First-principles data

## TiAl3 [I4/mmm], niobium on the titanium site (site 2 of 2), x_Nb = 12.5%
r2SCAN results
electronic density of states near the Fermi level (within about 0.4 eV): 0.335 states/eV per atom

## RbCrCl3 [C2/c], antimony on the chromium site (site 2 of 2), 1 out of 8
HSE06 results
remark: not the ground state
computed maximum gap around the Fermi energy: 2.020 eV
computed HOMO-LUMO gap: 2.020 eV
M_tot per cell: 29 Bohr magnetons
maximum local spin moment: 3.603 Bohr magnetons

## Ba3W2O9 [R-3c], Ga substituting for W, 1 in 4
r2SCAN results
energy of substitution: 8.58 eV

## Hf2IrSi2 [Immm], (100) facet, 7.5 Å thick
r2SCAN results
electronic density of states near the Fermi level (within about 0.2 eV): 0.655 states/eV per atom

## Ge7S3SeTe3 [P1], antimony on the germanium site (next to 1 S and 2 Se), 1 out of 14
LDA results
remark: doubtful: it includes the strain energy of another functional's geometry
energy of substitution: 0.35 eV

## LiLa2TaO6 [R-3]
HSE06 results
electron effective mass: 1.57 m0

## Hf2TaAu [P4/mmm], (110) facet, 4.7 Å thick
r2SCAN results
E_surf: 1.95 J m-2

## RbLiCdS2 [I-4m2], palladium on the lithium site, 1 out of 5
HSE06 results
computed maximum gap around the Fermi energy: 1.455 eV
computed HOMO-LUMO gap: 1.257 eV
M_tot per cell: 1 Bohr magnetons
maximum local spin moment: 0.573 Bohr magnetons

## Hf3CuZn8 [Cm], neutral zinc-site vacancy (site 4 of 4), 36 atoms per supercell
AM05 results
electronic density of states near the Fermi level (within about 0.4 eV): 0.603 states/eV per atom

## Cu4SiGeSe6 [Cm]
MACE-MPA-0 (machine-learned potential) results
average volume per atom: 21.8 Å³/atom

## Y3PdAg2 [P4/mmm]
r2SCAN results
average volume per atom: 23.0 Å³/atom

## Mg2PN3 [Cmc21], bismuth on the phosphorus site, 1 out of 8
PBEsol results
energy of substitution: 6.81 eV

## NbW4Mo [P3m1], (11-20) facet, 9.0 Å thick
HSE06 results
workfunction: 4.74 eV

## Ir3Al4 [R-3m], neutral aluminum-site vacancy (11-fold site), 28 atoms per supercell
PBEsol results
electronic density of states near the Fermi level (within about 0.4 eV): 0.408 states/eV per atom

## Sr4Hf2Ti2O11 [Pm]
HSE06 results
computed bandgap energy: 0.00 eV

## Sc2Rh6B [Fm-3m], (111) surface, 9.1 Å film
r2SCAN+SOC results
remark: doubtful: it includes the strain energy of another functional's geometry
E_surf: 2.26 J m-2

## MgZn4S4Te [R3m], (11-20) surface, 7.9 Å film
LDA results
remark: doubtful: it includes the strain energy of another functional's geometry
E_surf: 0.45 J m-2

## Ta3As [I-4], (110) facet, 14.5 Å thick
r2SCAN results
mean nearest-neighbour distance: 2.616 Å
film thickness (nucleus to nucleus): 12.93 Å
smallest interatomic separation: 2.569 Å

## Mg2VNi9 [P4/mmm], titanium on the vanadium site, 1 out of 4
PBEsol results
remark: doubtful: the average over energy may be far from the value at the Fermi level itself, and can even change the other way
electronic density of states near the Fermi level (within about 0.4 eV): 1.002 states/eV per atom
spin polarization near the Fermi level: -29.29 %

## Ni3AuSn6 [R-3m], (11-20) facet, 4.3 Å thick
r2SCAN results
workfunction: 4.44 eV

## delafossite AgAlO2 [R-3m]
vdW-DF3-opt1 results
computed maximum gap around the Fermi energy: 1.483 eV
computed HOMO-LUMO gap: 1.483 eV
lab value: band gap 3.2 eV (3-layer polytype, powder, diffuse reflectance)

## EuHCl [P4/nmm]
B3PW91 results
magnetization M: 2.33 Bohr magnetons per atom

## TiAgAl2 [P4/mmm], neutral titanium-site vacancy, pure-element reservoirs, 32-atom supercell
r2SCAN results
E_f: 2.02 eV

## Sc3Cu2Ga9 [Immm], neutral Cu interstitial, 42-atom cell
r2SCAN results
maximum atomic displacement in the host lattice: 0.779 Å